First-principles data

compound	symmetry	case	functional	remark	result	experimental value
Co<sub>3</sub>Ni<sub>2</sub>Cu intermetallic	#12	-	SevenNet-0 (machine-learned potential)	-	volume 11.1 Å³ per atom	-
VSiC<sub>2</sub>	#156	-0.5% uniaxial strain along [11-20]	HSE06 hybrid DFT	-	calculated band gap 0.00 eV	-
Ag<sub>2</sub>InAsS<sub>4</sub>	#82	-	r2SCAN meta-GGA	doubtful	hole mass (harmonic mean over directions) 6.988 m_e	-
CrNi<sub>5</sub> intermetallic	#65	-	PET-OMat-S (machine-learned potential)	without LO-TO splitting	top optical phonon 286 cm⁻¹	-
lead cadmium tin telluride (Pb<sub>2</sub>CdSnTe<sub>4</sub>)	#160	-	HSE06 hybrid DFT	-	lattice constant a 4.508 Å; lattice constant c 43.87 Å; density 7.459 g/cm³; mean distance to the nearest neighbour 3.148 Å; shortest distance from Sn to its first shell of neighbours 3.157 Å; longest distance from Sn to its first shell of neighbours 3.184 Å	-
LaNi7O12	Im-3	at 3 GPa	r2SCAN meta-GGA	-	density of states within about 0.4 eV of the Fermi level 0.265 states/eV per atom; spin polarisation near the Fermi level 14.01 %; largest spin moment on one atom 0.962 μB	-
cesium technetium fluoride (CsTcF<sub>6</sub>)	#166	-	MACE-MPA-0 (machine-learned potential)	-	shear modulus (Hill average) 9.77 GPa; Young's modulus (Hill average) 24.26 GPa; elastic constant C11 29.06 GPa; elastic constant C12 11.81 GPa; elastic constant C13 5.50 GPa; elastic constant C33 36.99 GPa	-
barium calcium titanium oxide (BaCaTi<sub>2</sub>O<sub>6</sub>)	#123	-	evGW0@r2SCAN	-	calculated band gap 3.60 eV	-
ScMg5	Cm	at 1 GPa	r2SCAN meta-GGA	-	calculated band gap 0.00 eV	-
YZr<sub>8</sub> intermetallic	#191	-	DFT (PBEsol)	-	density of states within about 0.2 eV of the Fermi level 0.776 states/eV per atom; shear modulus (Hill average) 47.88 GPa; Young's modulus (Hill average) 122.6 GPa; elastic constant C11 168.4 GPa; elastic constant C12 66.77 GPa; elastic constant C13 43.46 GPa	-
CrPt6Bi	P4/mmm	-	r2SCAN meta-GGA	-	energy of formation -0.15 eV per atom	-
C<sub>3</sub>H<sub>6</sub>N<sub>8</sub>	#2	at 4 GPa	r2SCAN+D3(BJ)	-	volume 7.4 Å³ per atom	C3H6N8 (P-1) at ambient pressure: volume = 8.57 Å³/atom (150 K, diffraction)